Simulation summary

CuSrSeF [P4/nmm, No. 129] by DFT (LDA) -> volume per atom 16.8 Å³ per atom [measured: volume = 18.25 Å³/atom (diffraction)]
RuMo$_{2}$ [P4/mmm, No. 123] by PET-MAD-S 1.6 (machine-learned potential) -> volume per atom 15.0 Å³ per atom
Bi$_{2}$Ru$_{2}$ZrHf [P$\bar{4}$m2, No. 115] by DFT-HSE06 -> volume per atom 21.7 Å³ per atom
HfSe [P63/mmc] by optB88-vdW -> volume per atom 19.4 Å³ per atom
B5N2P2As [R3m] by DFT-PBEsol -> volume per atom 9.7 Å³ per atom
In$_{2}$AgCu$_{3}$Au$_{2}$ [C222, No. 21] by DFT-r2SCAN -> volume per atom 16.2 Å³ per atom
Ti$_{2}$HfPb$_{3}$O$_{9}$ [P4mm, No. 99] by MACE-MPA-0 (machine-learned potential) -> volume per atom 14.4 Å³ per atom
CuMnP$_{4}$ [P2/m, No. 10] by DFT-PBEsol -> volume per atom 13.4 Å³ per atom
Cs$_{2}$Sr$_{2}$PBi [P4mm, No. 99] by SevenNet-l3i5 (machine-learned potential) -> volume per atom 46.2 Å³ per atom
CuFr$_{5}$O$_{2}$Te [P4/mmm, No. 123], -1% biaxial strain in the (110) plane by PET-MAD-S 1.6 (machine-learned potential) -> volume per atom 38.6 Å³ per atom
SiGe [P63/mmc] by vdW-DF-cx -> volume per atom 18.3 Å³ per atom
ZrSeS [Cm] by rVV10 -> volume per atom 25.0 Å³ per atom
ZrBaSb$_{2}$O$_{8}$ [P$\bar{3}$m1, No. 164] by DFT (LDA) -> volume per atom 17.3 Å³ per atom
HgZn4S5 [I-4], +0.8% biaxial strain in the (001) plane by DFT-PBEsol -> volume per atom 20.4 Å³ per atom
TlYSSe [P$\bar{6}$m2, No. 187] by SevenNet-l3i5 (machine-learned potential) -> volume per atom 28.1 Å³ per atom
CuAgAu [I4mm, No. 107] by HISS+SOC -> volume per atom 15.7 Å³ per atom